Simulation summary

ZnGa₂GeO₆ (space group P6̄m2) | rev-vdW-DF2 | volume per atom: 11.0 Å^3/atom
O (space group P41212), at 4 GPa | SCAN+rVV10 | volume per atom: 12.6 Å^3/atom
NiCo4Ge2 (space group R-3m), +0.75% biaxial strain in the (0001) plane | PBEsol | volume per atom: 11.9 Å^3/atom
TiZr₅N₅ (space group C2/m) | PBEsol | volume per atom: 12.4 Å^3/atom
TaMnPd6 (space group P4/mmm), at 5 GPa | PET-OMat-S (machine-learned potential) | volume per atom: 14.9 Å^3/atom
CaIn₂Sb (space group P4/mmm), P = 4.5 GPa | AM05 | volume per atom: 23.9 Å^3/atom
B5AlP5As (space group P3m1) | PET-OMat-S (machine-learned potential) | volume per atom: 13.4 Å^3/atom
K2Fe2AlGaH12 (space group C2), +1.5% biaxial strain in the (001) plane | r2SCAN | volume per atom: 10.6 Å^3/atom
WAgCoCu (space group F4̄3m) | MACE-MPA-0 (machine-learned potential) | volume per atom: 14.0 Å^3/atom
V₂CrRuN₄ (space group P3m1), uniaxial strain ε = -1.2% along [11̄00] | PBEsol | volume per atom: 8.5 Å^3/atom
In₂CoNiSn₂ (space group R3m), -0.8% equibiaxial strain in (112̄0) | r2SCAN | volume per atom: 19.3 Å^3/atom
alpha-magnesium pyrovanadate (space group P2₁/c) | PET-OMAD-S (machine-learned potential) | volume per atom: 11.7 Å^3/atom; vs measured: volume 11.74 Å³/atom (diffraction)